Computed values

Experiment gives unstrained Nb2 Se3 (P21/m) a volume of 20.02 Å³/atom (diffraction). We ran SevenNet-0 (machine-learned potential) on Nb2 Se3 (P2_1/m) ((001) biaxial strain, ε = -1.5%) and found that its V/N is 21 Å^3/atom.
When Cd2Zn2Se3Te (Cm) (-1.5% biaxial strain in the (001) plane) is calculated with DFT-r2SCAN, the V/N is 27 Å^3/atom.
We ran SevenNet-0 (machine-learned potential) on Co1 Ge1 Ni1 Si1 (P2_1/m) and found that its V/N is 13 Å^3/atom.
When In2GaAl3N6 (P31m) (-1.2% uniaxial strain along [0001]) is calculated with DFT-PBE, the average lateral strain is 0.280 %.
We ran HSE06@PBE on I2 K2 Li2 O1 (I4/mmm) and found that its calculated VBM–CBM gap is 4.3 eV.
When Ba1 Bi2 Pd2 (P4/mmm) is calculated with PET-OMat-S (machine-learned potential), the elastic stiffness constant C44 is 17.43 GPa, the Poisson's ratio (Hill) is 0.354, the longitudinal sound velocity vl (polycrystalline) is 2.750 km s⁻¹, the transverse elastic wave velocity in the polycrystal is 1.309 km s⁻¹ and the Debye temperature from elastic constants is 144.3 K.
Experimentally, Mg2 O4 Si1 (forsterite, Pnma) has a band gap of 8.4 eV (single crystal). When Mg2 O4 Si1 (I4/mmm) is calculated with DFT-PBEsol, the calculated VBM–CBM gap is 3.4 eV.
We ran DFT-PBEsol on In1 Nb2 O8 Sc1 (P2) and found that its V/N is 12 Å^3/atom.
We ran DFT (LDA) on Al1 As1 B1 N1 (Pmm2) (8 GPa) and found that its D(E) averaged from about 0.2 eV below to about 0.2 eV above EF is 0.183 states/eV per atom and its avg. Fermi velocity vF is 8.593 10⁵ m/s.
In the lab, Bi2Se3 (R-3m) shows a Young's modulus of 58.6 GPa (thin film on sapphire, approximate value). When rhombohedral Bi2Se3 is calculated with MACE-MPA-0+D3(BJ) (machine-learned potential), the shear modulus (VRH average) is 16.12 GPa, the isotropic Young's modulus in the Voigt–Reuss–Hill (VRH) scheme is 42.35 GPa, the elastic stiffness constant C11 is 74.14 GPa, the elastic stiffness constant C12 is 30.00 GPa, the elastic stiffness constant C13 is 27.39 GPa and the elastic stiffness constant C33 is 40.52 GPa.
We ran DFT-r2SCAN on Hg2 Pd1 Pt1 (C2/m) and found that its D(E) averaged from about 0.2 eV below to about 0.2 eV above EF is 0.365 states/eV per atom and its avg. Fermi velocity vF is 7.612 10⁵ m/s.
We ran PET-OMat-S (machine-learned potential) on Ge1 Ni2 Si1 Ti2 (P2_1/m) and found that its V/N is 14 Å^3/atom.